First-principles data

PBE predicts that orthorhombic PdMn₄Ca (Cmc2₁) has a mean atomic volume of 18 Å^3/atom. PBE gives rhombohedral AlIn₃O₆ (R3) ([11̄00]–[0001] shear strain: +1.8%) a strain energy of 0.791 meV/atom and a σ_shear of 1.173 GPa. LDA predicts that Hf2Ti2CN3 (R3m) has a mean atomic volume of 10 Å^3/atom. SevenNet-l3i5 (machine-learned potential) predicts that tetragonal ZrTiBa₂O₆ (P4/mmm) (keeping the Ba₂HfZrO₆ lattice) has a shear modulus (VRH average) of 80.67 GPa, a modulus of elasticity (Hill average) of 199.1 GPa, an elastic constant C11 of 230.5 GPa, an elastic constant C12 of 76.35 GPa, an elastic constant C13 of 73.28 GPa and an elastic constant C33 of 216.0 GPa. HSE06@PBE gives ZnN2H4S (P21) a theoretical Eg of 4.4 eV. PBE+D3(BJ) gives trigonal SnWS₃Se (P3m1) a mean atomic volume of 20 Å^3/atom. HSE06+D3(BJ)-ATM predicts that orthorhombic Ti₃CaBa₂O₉ (Cmmm) ([001]–[100] shear strain: +2.4%) has a theoretical min. direct gap of 3.337 eV. WC gives rock-salt baria (Fm3̄m) a shear modulus (VRH average) of 40.19 GPa, a modulus of elasticity (Hill average) of 102.9 GPa, an elastic constant C11 of 142.3 GPa, an elastic constant C12 of 45.89 GPa and an elastic constant C44 of 35.58 GPa. Measurements on BaO (Fm-3m) find a shear modulus of 35.4 GPa, a C11 of 125.7 GPa (single crystal, 293 K, ultrasonic), a C12 of 48.1 GPa (single crystal, 293 K, ultrasonic) and a C44 of 35.5 GPa (single crystal, 293 K, ultrasonic). PBE predicts that Li2PbTa2O7 (I4/mmm) has a mean atomic volume of 12 Å^3/atom. PBE predicts that rhombohedral AlScGaInO₆ (R3) has a theoretical Eg of 2.9 eV. PBE+D4+SOC gives trigonal elemental selenium (P3₁21) a mean atomic volume of 24 Å^3/atom. Measurements on it find a volume of 26.10 Å³/atom (diffraction). PBEsol gives a free-standing 2D crystal of NbSSe (under an in-plane biaxial strain of +3%) an electronic density of states near the Fermi level (within about 0.2 eV) of 0.965 states/eV per atom, a strain energy of 22.89 meV/atom and an average in-plane stress σ2D (+ tensile, − compressive) of 3.680 N/m.